First-principles data

GGA-PBEsol predicts that NbO8W3 [Cmmm] has a formation energy from the elements of -2.16 eV atom⁻¹.
GGA-PBEsol gives NbO4V [Pmn2_1] a mean atomic volume of 10.9 Å³ per atom.
rSCAN predicts that rock-salt BaS (remark: without LO-TO splitting) has a top zone-centre optical mode of 148 cm-1. Measurements on it find a highest zone-centre phonon of 150 cm⁻¹ (infrared reflection TO mode).
PET-MAD-S 1.6+D3(BJ) (machine-learned potential) gives seifertite (SiO2) [Pbcn] (at 8 GPa) an enthalpy difference with respect to the Pa-3 structure of -318.4 meV atom⁻¹.
GGA-PBE gives Co4In2La3Sn2 [Immm] a lattice parameter a of 4.780 angstrom, a lattice constant b of 7.001 angstrom and a c-axis lattice parameter of 14.82 angstrom.
GGA-PBE predicts that Ba2NbO6Sc [P4/mmm] (remark: doubtful) has an effective mass of electrons of 0.45 m_e.
GGA-PBE predicts that LaLuO3 [P3m1] ((0001) plane strained biaxially by +1.5%) has a theoretical Eg^dir of 3.669 eV. When LaLuO3 (Pnma) is measured, the optical gap is 5.6 eV (at an unstated temperature, on a single crystal).
HSE06+D3(BJ) gives an ultrathin sheet of Sb2Se2Te (under an in-plane biaxial strain of +1.5%) (remark: doubtful) a conduction band minimum below the vacuum level of 4.91 eV.
LDA gives Ge2N2O [Cmc2_1] ((001) plane strained biaxially by +3%) an effective mass of electrons of 0.30 m_e.
LDA predicts that alpha-OSn (+2.4% axial strain in the [001] direction) has a lowest zone-center optical phonon frequency (negative if imaginary) of 114.6 cm-1.
r²SCAN gives IrO6W [P4/mmm] a mean atomic volume of 13.5 Å³ per atom.
GGA-PBE gives GaO3Sc [R32] (P = 4 GPa) a volume strain εV of -2.082 %.
GGA-PBEsol predicts that Sn [P4/nmm] (+1% axial strain in the [001] direction) has a mean atomic volume of 26.3 Å³ per atom. Experiment gives unstrained Sn (I41/amd) a volume of 27.05 Å³/atom (diffraction).
PET-OMat-S (machine-learned potential) gives Co3Fe2Ni3 [P4mm] a G_VRH of 86.15 GPa, a modulus of elasticity (Hill average) of 221.6 GPa, an elastic stiffness constant C11 of 231.7 GPa, an elastic stiffness constant C12 of 147.2 GPa, an elastic stiffness constant C13 of 139.5 GPa and an elastic stiffness constant C33 of 237.3 GPa.
LDA predicts that OZn has a K0 of 162 GPa. Experimentally, it has a bulk modulus of 139 GPa (wurtzite).
GGA-PBEsol predicts that CNTaW [P31m] has a mass density of 15.40 g/cm3, an average nearest-neighbor distance of 2.189 angstrom, a lattice parameter a of 5.051 angstrom, a c-axis lattice parameter of 5.723 angstrom and an average nearest-neighbor distance at the 6-coordinate W site of 2.171 angstrom.